Formula; Space group; Case; Method; Remark; Result; experiment
cubic Lu3TiN4; Pm-3m; -; PW91; -; calculated band gap Eg 0.00 eV; -
trigonal Pt2Ga3; P-3m1; -; PBEsol; -; "phonon-induced electrical resistivity parallel to the basal plane at 300 K 12.93 μΩ-cm; c-axis resistivity due to electron-phonon scattering at 300 K 26.11 μΩ-cm; dimensionless electron–phonon coupling λel-ph 0.360; electronic mean free path at T = 300 K 11.67 nm"; -
rhombohedral sodium hydrogen difluoride; R-3m; -; PBEsol; without LO-TO splitting; highest optical phonon frequency at Γ 1846 cm^-1; highest zone-centre phonon = 1500 cm⁻¹ (A2u, HF2 asymmetric stretch, broad band, vibrational and neutron spectroscopy)
cubic TaNb2; Fd-3m; -; PBEsol; -; calculated band gap Eg 0.00 eV; -
CuPt-ordered InAlP2; R3m; -; PBEsol; -; softest optical mode frequency at q = 0 (negative if unstable) 74.84 cm^-1; -
zinc-blende gallium arsenide; -; external pressure of 2 GPa; PBE0; -; calculated band gap Eg 2.16 eV; GaAs (zincblende, F-43m) at ambient pressure: band gap = 1.4 eV
rutile MgF2; P42/mnm; -; PBEsol; -; "lattice parameter along the a axis 4.637 Å; lattice parameter c 3.063 Å; mass per unit volume 3.142 g cm⁻³; average nearest-neighbor distance 1.989 Å"; a = 4.621 Å (tetragonal), density = 3.1 g/cm³ (sellaite)
HfZrTi2N4; P4mm; -; r2SCAN; -; mean density of states in a window of roughly ±0.2 eV centred on EF 0.390 states/eV per atom; -
zinc-blende ZnS; F-43m; -; PBEsol; without LO-TO splitting; highest optical phonon frequency at Γ 282 cm^-1; highest zone-centre phonon = 276.9 cm⁻¹ (inelastic neutron scattering at room temperature)
brucite MgH2O2; P-3m1; +3% biaxial strain in the (0001) plane; GW (G0W0 from LDA); -; calculated band gap Eg 7.29 eV; -
YScIn2N4; R3m; -; PET-OMat-S+D3(BJ) (machine-learned potential); -; "single-crystal elastic constant C44 90.81 GPa; ν (Hill average) 0.251; vL (polycrystal) 6.727 km s⁻¹; transverse elastic wave velocity in the polycrystal 3.878 km s⁻¹; Debye temperature ΘD from the average sound velocity 548.8 K"; -
γ-TiAl; P4/mmm; at 8 GPa; PBEsol; -; volume change -5.737 %; -